Calculated properties

With r²SCAN, we obtain for Ni3RuB2 in C2/m a Ni 3d projected DOS at the Fermi level (states/eV per Ni atom) of 0.72, a Ru 4d projected DOS at the Fermi level (states/eV per Ru atom) of 1.32 and a B 2p projected DOS at the Fermi level (states/eV per B atom) of 0.18.

Calculations on trigonal FrGdMo<sub>2</sub>O<sub>8</sub> in P-3m1, trigonal with r2SCAN+U yield a net spin moment of 0.58 Bohr magnetons per atom.

With r²SCAN, we obtain for hexagonal CaIrMg in P-62m, hexagonal an optical dielectric constant (real part, 633 nm) of -4.6 and an ε″(633 nm) of 15.

With r²SCAN, we obtain for monoclinic Ce<sub>6</sub>PbRu<sub>2</sub> in C2/m, monoclinic a Fermi-level DOS including spin-orbit effects of 1.73 per eV per atom.

With r2SCAN+U shifted to the HSE06 gap, we obtain for monoclinic MnO<sub>7</sub>P<sub>2</sub>Sr in P2<sub>1</sub>/c, monoclinic a refractive index along c* at a wavelength of 589 nm of 1.64, a refractive index n along [010] at λ = 589 nm of 1.64 and an a-axis refractive index at 589 nm of 1.66.

With r2SCAN+U, we obtain for BaNiPuO<sub>6</sub> (barium nickel plutonium oxide) in P2<sub>1</sub>/c an n-type DOS effective mass of 3.1 mₑ, a conduction band effective density of states N<sub>c</sub> at 300 K of 1.4e+20 cm⁻³, an energy offset of the next same-spin conduction band of 0.00 eV, a ΔE from CBM to opposite-spin CBM of 0.65 eV, an effective hole mass of 11 mₑ and a valence-band density-of-states effective mass of 7.7 mₑ.

With r²SCAN, we obtain for tetragonal HfIr<sub>6</sub>Zr in P4/mmm, tetragonal a V/N of 15.4 Å3/atom.

With r²SCAN, we obtain for tetragonal Ga<sub>7</sub>PdY<sub>2</sub> in P4mm, tetragonal a spectral width of the indefinite-permittivity range of 0.00 eV and an absorptive part ε<sub>2</sub> of the interband dielectric function averaged from 800 to 2500 nm of 49.

Calculations on monoclinic CuGePd<sub>6</sub>Sr<sub>2</sub> in C2/m, monoclinic with r²SCAN yield a spectral width of the indefinite-permittivity range of 0.00 eV and an absorptive part ε<sub>2</sub> of the interband dielectric function averaged from 800 to 2500 nm of 20.

With r2SCAN+rVV10 shifted to the HSE06 gap, we obtain for trigonal Cl<sub>6</sub>InLiSn in P-31c, trigonal a long-wavelength refractive index of 1.99, a high-frequency dielectric constant of 3.94, an optical constant n at 589 nm of 2.07, an optical anisotropy Δn in the long-wavelength limit of 0.001, a birefringence value (Δn) at λ = 589 nm of 0.001 and an Abbe coefficient of 16.

Experiment gives Cu13Ge3MoS16 (P-43n) a volume of 18.03 Å³/atom (293 K, diffraction). With r²SCAN, we obtain for colusite Cu<sub>13</sub>Ge<sub>3</sub>MoS<sub>16</sub> a V/N of 17.8 Å3/atom.

With HSE, we obtain for monoclinic Cl<sub>6</sub>Ga<sub>2</sub>U in P2<sub>1</sub>/c, monoclinic a maximum absolute site-projected moment within U spheres of 1.87 μ_B.